monoclinic In2Ti5 [No. 12] (uniaxial strain ∥ [001]: -2%) was studied in r²SCAN, where its lattice parameter a equals 9.831 Å, its unit-cell parameter b equals 3.959 Å, its c lattice constant equals 6.547 Å, its density equals 6.144 g/cm3, its avg. NN distance rNN equals 2.835 Å and its shortest Ti–neighbor distance in the first coordination shell equals 2.815 Å.
Within HSE, beta-CuCNS [R3m] is found to have a lattice parameter a of 3.897 Å, a c lattice constant of 16.43 Å, a density of 2.804 g/cm3, an avg. NN distance rNN of 1.478 Å, a shortest C–neighbor distance in the first coordination shell of 1.161 Å and a longest C–X distance (X = first-shell neighbor) of 1.161 Å. Experimentally, it has a = 3.857, c = 16.449 Å (3-layer polytype, powder X-ray diffraction). Experimentally, CuCNS (phase not stated) has a density of 2843 kg/m³ (298 K).